| compound | symmetry | method | result | experimental value |
|---|---|---|---|---|
| LaMgCu | P-62m | r²SCAN | second-order elastic constant C11 66.7 GPa; second-order elastic constant C12 35.8 GPa; second-order elastic constant C13 46.4 GPa; second-order elastic constant C33 61.1 GPa; second-order elastic constant C44 25.2 GPa | - |
| Ca2AgGa5 | Cmcm | r²SCAN | ε_1 at 633 nm -4.7; imaginary part of the dielectric constant at a wavelength of 633 nm 26 | - |
| Cu3In2(PO4)4 | P21/c | r²SCAN | mean atomic volume 11.8 Å³/atom | volume 11.76 Å³/atom (diffraction) |
| Mg6PdZn | #139 | r²SCAN | second-order elastic constant C11 107 GPa; second-order elastic constant C12 15.1 GPa; second-order elastic constant C13 45.8 GPa; second-order elastic constant C33 50.1 GPa; second-order elastic constant C44 51.7 GPa; second-order elastic constant C66 18.9 GPa | - |